First-principles data

## Al2In2NPAs2 (Amm2)
GGA-PBEsol results
atomic volume: 21.2 Å^3/atom

## Cr3Si-type Mo$_{3}$Pt, at 5 GPa
PET-MAD-S 1.6 (machine-learned potential) results
atomic volume: 15.2 Å^3/atom
measured: Mo3Pt (Pm-3n) at ambient pressure: volume 15.50 Å³/atom (diffraction)

## Yb$_{4}$As$_{2}$O (I4/mmm)
r2SCAN meta-GGA results
atomic volume: 21.4 Å^3/atom

## CaAs4 (P21/c)
vdW-DF3-opt1 results
atomic volume: 26.8 Å^3/atom

## Pb$_{3}$Sn$_{3}$S$_{4}$Se$_{2}$ (P3m1), -2% uniaxial strain along [11-20]
r2SCAN meta-GGA results
remark: doubtful: the cells may differ in a second way, such as a distortion that only some of them made, so their differences needn't come from the stated change
atomic volume: 26.7 Å^3/atom

## Mn$_{4}$GaSn (Cmmm)
GGA-PBEsol results
atomic volume: 12.5 Å^3/atom

## chalcostibite copper antimony disulphide (Pnma), at 1.5 GPa
r2SCAN meta-GGA results
atomic volume: 20.3 Å^3/atom
measured: CuSbS2 (Pnma) at ambient pressure: volume 20.69 Å³/atom (diffraction)

## monoclinic Cu2CdGeSeS3 (Cm), ordered, space group Cm, 67% unlike pairs
MACE-MPA-0 (machine-learned potential) results
atomic volume: 21.2 Å^3/atom

## K$_{4}$WO$_{5}$ (I4), +1% biaxial strain in the (110) plane
HSE06 hybrid DFT results
atomic volume: 18.2 Å^3/atom

## PtCu$_{15}$ (P$\bar{6}$m2)
EAM (force field) results
atomic volume: 11.9 Å^3/atom

## WRu3O8 (C2/m), at 5 GPa
DFT-LDA results
atomic volume: 10.2 Å^3/atom

## In4AlAs5 (Cm)
GGA-PBEsol results
atomic volume: 27.1 Å^3/atom